First-principles data

Crystal  Symmetry  Case  experiment  Theory  Remark  Result
NbSe2  -  atomically thin sheet  -  DFT (PBE)  -  average DOS within approximately ±0.4 eV of the Fermi level 0.535 states/eV per atom
hexagonal In(10-10) surface  No. 194  14.5 Å thick film  -  revPBE+D3(BJ)  -  average DOS within approximately ±0.2 eV of the Fermi level 0.486 states/eV per atom
tetragonal SiS2(110) surface  No. 122  17.1 Å thick film  -  PBE0@PBE  -  theoretical lowest direct bandgap 4.269 eV
hexagonal Sr2Ag5Zn5  No. 183  palladium substitutional on silver (Pd(Ag)) (6-fold site), doped with 20% palladium  -  DFT (PBEsol)  doubtful  average DOS within approximately ±0.4 eV of the Fermi level 0.478 states/eV per atom
W  -  (001) film, about 14 Å thick, with Ti for the outermost W  -  DFT-LDA  -  work function φ 3.71 eV
orthorhombic Ta2O5  No. 65  phosphorus substitutional on oxygen (P(O)) (site 3 of 3), doped with 20% phosphorus  -  LAK  -  total spin magnetic moment of the cell 1 μ_B; largest local spin magnetic moment μ_spin 0.388 μ_B
α-Ge3N4  -  neutral nitrogen vacancy defect (Vac(N)) (site 3 of 4), calculated in a cell of 28 atoms  -  DFT (PBE)  -  mean outward relaxation of the nearest neighbours around the defect -0.083 Å; greatest distance moved by any host atom 0.088 Å
cuprite Cu2O(111) surface  -  9.8 Å thick film  -  DFT (PBEsol)  -  ⟨d_NN⟩ 1.840 Å; film thickness t from the outermost nuclear positions 8.724 Å; min. internuclear distance 1.818 Å
orthorhombic ordered PbS0.2Se0.8(100) surface  No. 71  6.5 Å thick film  -  DFT (PBE)  -  ⟨d_NN⟩ 2.986 Å; film thickness t from the outermost nuclear positions 4.285 Å; min. internuclear distance 2.895 Å
tetragonal LaPd2Sb2(100) surface  No. 129  6.9 Å thick film  -  r2SCAN meta-GGA  -  average DOS within approximately ±0.2 eV of the Fermi level 0.452 states/eV per atom
trigonal Mg2CdZnO4  No. 156  -  -  DFT (PBE)  -  elastic stiffness constant C13 80.03 GPa; elastic stiffness constant C33 182.0 GPa; elastic stiffness constant C44 31.10 GPa
monoclinic NbW2Mo  No. 12  neutral antisite niobium on the molybdenum sublattice (Nb(Mo)), calculated in a cell of 32 atoms  -  DFT-LDA  -  average DOS within approximately ±0.4 eV of the Fermi level 0.487 states/eV per atom
monoclinic Ge6Si  No. 8  -  -  DFT (PBE)  -  a-axis length 7.013 Å; length of lattice vector b 4.042 Å; c-axis length 23.27 Å
zinc-blende InAs  F-43m  -  a = 6.06 Å (300 K), density = 5.66 g/cm³ (given as specific gravity)  DFT (PBEsol)  -  a-axis length 6.079 Å; mass density 5.609 g/cm³; ⟨d_NN⟩ 2.632 Å; average distance between As and its 4 nearest neighbours 2.632 Å
AlGaP2  P-4m2  -  -  DFT (PBEsol)  doubtful: it includes the strain energy of another functional's geometry  energy of mixing ΔE_mix (reference states: AlP and GaP, both in space group F-43m) 3.802 meV/atom
rock-salt NaF  Fm-3m  -  band gap = 11.5 eV  HSE06 hybrid DFT  -  theoretical bandgap 8.25 eV
tetragonal AuO2(001) surface  No. 141  4.7 Å thick film  -  r2SCAN meta-GGA  doubtful: it includes the strain energy of another functional's geometry  specific surface energy 1.56 J/m^2
rhombohedral Si2CGe  No. 160  -  -  DFT (PBEsol)  -  average DOS within approximately ±0.4 eV of the Fermi level 0.266 states/eV per atom
cubic ordered Zn0.75Cd0.25Se  No. 215  -  -  DFT-LDA  -  formation energy -0.63 eV atom⁻¹
rock-salt AgBr  No. 225  -  volume = 24.07 Å³/atom (diffraction)  SevenNet-l3i5 (machine-learned potential)  -  volume per atom 25.1 Å^3/atom
rhombohedral ordered In0.5Ga0.5Se  No. 160  atomically thin sheet, 3-layer stack  -  DFT-LDA  doubtful  EA 5.00 eV
trigonal C7Si(11-20) surface  No. 156  5.3 Å thick film  -  PET-OMAD-S (machine-learned potential)  -  specific surface energy 0.87 J/m^2
rhombohedral ordered In1.5Al0.5O3  No. 146  -  -  HSE06@PBE  -  theoretical largest spacing between adjacent energy levels near the Fermi level 3.526 eV; theoretical occupied-unoccupied gap 3.526 eV
wurtzite GaAs  P63mc  (11-20) surface, 6.0 Å film  bulk GaAs (F-43m): band gap = 1.43 eV (bulk)  PBE+D3  -  theoretical lowest direct bandgap 1.344 eV
monoclinic W3S5Se  No. 8  tantalum substitutional on tungsten (Ta(W)) (next to 5 S and 1 Se), substituted fraction x = 1/9  -  DFT-LDA  doubtful: it includes the strain energy of another functional's geometry  substitution energy E_sub -0.76 eV
orthorhombic GeS  -  atomically thin sheet, 1L  GeS (Pnma): electron affinity = 4.11 eV (photoemission ionisation energy minus band gap)  DFT-LDA  -  EA 3.64 eV
2H-AlP(10-10) surface  -  6.7 Å thick film  -  LAK  -  IP 6.14 eV
rhombohedral ordered Mg0.4Zn0.6O  No. 160  neutral zinc vacancy defect (Vac(Zn)) (site 1 of 3), calculated in a cell of 30 atoms  Mg0.4Zn0.6O (alloy, wurtzite, P63mc): optical gap = 4.35 eV (film, 298 K, approximate, excitonic absorption edge, barrier layers, optical transmittance)  DFT (PBE)  doubtful: the moment doesn't fit the electron count, so bands are partly filled on this k-mesh  theoretical largest spacing between adjacent energy levels near the Fermi level 1.272 eV; theoretical occupied-unoccupied gap 0.000 eV
MnFeCo  Fmm2  (100) surface, 5.5 Å film  -  DFT (PBE)  -  magnetic moment per atom 2.34 μB/atom
Ga2SeS  -  neutral Ga-on-Se antisite in a sheet, 36-atom cell, from the pure elements  -  DFT (PBE)  -  defect formation energy 3.19 eV
rhombohedral Ga3Al2As3Sb2(11-20) surface  No. 160  4.1 Å thick film  -  PBE+D3(BJ)  -  theoretical bandgap 1.59 eV
Al2O3  -  (100)-oriented film, approximately 12 Å thick, with In on the outermost Al sites  -  LAK  -  IP 6.82 eV